Simulation summary

Within HSE, CdBiO2I (I4mm, no. 107) is found to have a calculated smallest direct gap of 2.725 eV and a median optical transition energy of 6.577 eV. In the lab, CdBiO2I (alloy, I4/mmm) shows a band gap of 2.52 eV (nanostructure, optical absorption edge).

Sn2Bi2STe4 (R3m, no. 160) (on the lattice of Ge2Bi2STe4) was studied in HSE (remark: doubtful: the gap is so narrow that the bands may be crossed or inverted), where its calculated smallest direct gap equals 0.544 eV.

AlScIn2N4 (Cm, no. 8) was studied in GGA-PBEsol, where its calculated smallest direct gap equals 1.885 eV.

Ca2PdSe (R-3m, no. 166) was studied in B1WC, where its calculated smallest direct gap equals 0.907 eV.